First-principles data

Compound & Space group & Case & Functional & Result & lab value \\
\hline
Ga$_{13}$C$_{2}$ & #166 & - & hybrid DFT (HSE06) & energy of formation 0.18 eV/atom & - \\
CuAu$_{6}$V & #47 & neutral Au vacancy (site 2 of 4), supercell size: 32 atoms, reference: pure elements & DFT (r2SCAN) & defect formation energy 0.47 eV & - \\
Ti$_{4}$HfC$_{2}$N$_{3}$ & #12 & neutral antisite N on the C sublattice, supercell size: 30 atoms & rev-vdW-DF2 & density of states within about 0.4 eV of the Fermi level 0.352 states/eV per atom & - \\
SrTe & P63/mmc & (10-10) surface, 4.0 Å film & DFT-PBEsol & computed smallest direct gap 1.708 eV & bulk SrTe (Fm-3m): smallest direct gap = 3.6 eV (optical spectroscopy) \\